Simulation summary

According to DFT (r2SCAN), double perovskite OsFeCa2O6 (P21/c, monoclinic) has a mean atomic volume of 11.3 Å³/atom. At the r²SCAN+rVV10 level, TlInSnTe4 (I-4) shows a mean atomic volume of 37.5 Å³/atom. At the r²SCAN+rVV10 level, cadmium silicon phosphide chalcopyrite shows a mean atomic volume of 21.1 Å³/atom. At the DFT (r2SCAN) level, CaK3HP2O8 (C2/m, monoclinic) shows a mean atomic volume of 13.9 Å³/atom. As measured, NaBF4 (Cmcm) has a volume of 12.11 Å³/atom (diffraction). At the DFT (PBE) level, sodium tetrafluoroborate (Cmcm, orthorhombic) shows a mean atomic volume of 13.9 Å³/atom. Measurements on KNaV2O6 (C2/c) find a volume of 15.07 Å³/atom (296 K, diffraction). At the DFT (r2SCAN) level, KNaV2O6 (C2) shows a mean atomic volume of 15.5 Å³/atom. At the DFT (r2SCAN) level, Co3Ni2Be4B (P4/mmm) shows a mean atomic volume of 8.3 Å³/atom. Experimentally, MnFe2O4 (Fd-3m) has a volume of 10.96 Å³/atom (diffraction). According to hybrid DFT (HSE06), jacobsite (manganese ferrite) has a mean atomic volume of 11.0 Å³/atom. In the lab, SiO2 (P3221) shows a volume of 12.57 Å³/atom (diffraction). According to DFT (r2SCAN), silica (I-4m2, tetragonal) has a mean atomic volume of 15.9 Å³/atom. At the DFT (r2SCAN) level, MoTi2Si6 (C222, orthorhombic) shows a mean atomic volume of 13.7 Å³/atom. According to DFT (r2SCAN), Nb4Ti2HfP (Cmcm, orthorhombic) (without spin polarization) has a mean atomic volume of 17.4 Å³/atom. According to DFT (PBE), sodium borohydride (P-43m, cubic) has a mean atomic volume of 10.4 Å³/atom. At the DFT (r2SCAN) level, CdCu2Gd2 (P4/mbm, tetragonal) shows a mean atomic volume of 21.5 Å³/atom. At the r²SCAN+U level, Fe5Na3O8 (P-4, tetragonal) shows a mean atomic volume of 12.9 Å³/atom. At the DFT (r2SCAN) level, NiCr2P (I-4, tetragonal) shows a mean atomic volume of 12.4 Å³/atom. According to DFT (r2SCAN), Be4Co5As (R-3m, rhombohedral) has a mean atomic volume of 9.2 Å³/atom. According to DFT (r2SCAN), BiB2AsO6 (P1, triclinic) has a mean atomic volume of 13.0 Å³/atom. Measurements on FeO2H (Cmcm) find a volume of 9.26 Å³/atom (diffraction). At the r²SCAN+U level, lepidocrocite (FeO2H) (Cmcm) shows a mean atomic volume of 8.8 Å³/atom. Measurements on SrGe2 (P-3m1) find a volume of 25.11 Å³/atom (diffraction). At the DFT (r2SCAN) level, strontium digermanide (Imma, orthorhombic) shows a mean atomic volume of 25.6 Å³/atom. According to DFT (r2SCAN), PtNaGe (I-42m, tetragonal) has a mean atomic volume of 19.7 Å³/atom. In the lab, NaAsSe2 (Pc) shows a volume of 25.47 Å³/atom (100 K, diffraction). At the DFT (r2SCAN) level, NaAsSe2 (Cc, monoclinic) shows a mean atomic volume of 26.8 Å³/atom. At the r²SCAN+U level, SrCrO3 (P4/mmm) shows a mean atomic volume of 11.1 Å³/atom. Measurements on Nb2O5 (C2/m) find a volume of 14.64 Å³/atom (diffraction). At the DFT (r2SCAN) level, R-niobium pentoxide shows a mean atomic volume of 14.0 Å³/atom. At the DFT (PBE) level, Co7Ti3B2 (R-3m, rhombohedral) shows a mean atomic volume of 11.1 Å³/atom.